Crystal; Symmetry; System; Functional; Remark; Result; expt.
Ti5Ge3; P63/mcm; -3% uniaxial strain along [1-100], other dimensions held; PBEsol; -; "average nearest-neighbor distance 2.534 Å; minimum first-shell coordination distance d_min of Ti 2.508 Å; longest Ti–X distance (X = first-shell neighbor) 3.224 Å"; -
Mo1 Zn3; Pm-3m; lattice fixed to that of TiZn3; PBE; -; computed bandgap energy 0.0 eV; -
palladium disulfide; P63/mmc; -; PBE+D3(BJ); doubtful; electronic DOS in a window of about ±0.2 eV centered on the Fermi energy 0.311 states/eV per atom; -
Ga1 In1 O3; R3c; -; SevenNet-0 (machine-learned potential); -; atomic volume 12 Å³ per atom; Ga1 In1 O3 (P63/mmc): volume = 11.42 Å³/atom (diffraction)
Mg4 N4 Re1; P-43m; -; PBEsol; -; atomic volume 12 Å³ per atom; -
indium monotelluride; P63/mmc; lattice fixed to that of InSe; PET-OMAD-S+D3(BJ) (machine-learned potential); -; wavenumber of the lowest-lying optical phonon at the Brillouin zone centre (negative if imaginary) -34.64 1/cm; -
Cd1 Li1 Sn1; P63/mmc; -; PET-OMAD-S (machine-learned potential); without LO-TO splitting; highest Γ-point phonon frequency 322 1/cm; -
Mg2 O10 Sn3 Ti1; Cm; +1.5% isotropic strain within the (001) plane; LDA; -; average electron effective mass 0.45 m0; -
Pb2 Se3 Sn1; P-3m1; -; PBE; without LO-TO splitting; highest Γ-point phonon frequency 147 1/cm; -
niobium pentoxide; Cmmm; -; PBE; -; atomic volume 14 Å³ per atom; Nb2O5 (C2/c): volume = 11.91 Å³/atom (diffraction)
Al1 Cu1; R-3m; -; PBE; -; atomic volume 14 Å³ per atom; Al1 Cu1 (C2/m): volume = 14.03 Å³/atom (diffraction)
MgScS2I; I-4m2; -; PET-MAD-S 1.6 (machine-learned potential); -; heat of formation -1.6 eV/atom; -
Co3 Mn3 Pt2; P4mm; -; LDA; not the ground state; "electronic DOS in a window of about ±0.2 eV centered on the Fermi energy 1.183 states/eV per atom; spin polarization around the Fermi energy -28.46 %; largest single-site spin moment (m_max) 3.402 Bohr magnetons"; -
Au2 Ni1 Sn1; F-43m; -; MACE-MPA-0 (machine-learned potential); -; heat of formation 0.0 eV/atom; -
Co6 Ta1 W1; P-6m2; -3.6% isotropic strain within the (11-20) plane; PBEsol; -; atomic volume 11 Å³ per atom; -
Br1 N1 Sn2; -; nanosheet, εyy = +1.6%, other strain components zero, y in-plane and ⊥ shortest lattice vector; WC; -; computed minimum direct band gap 0.771 eV; -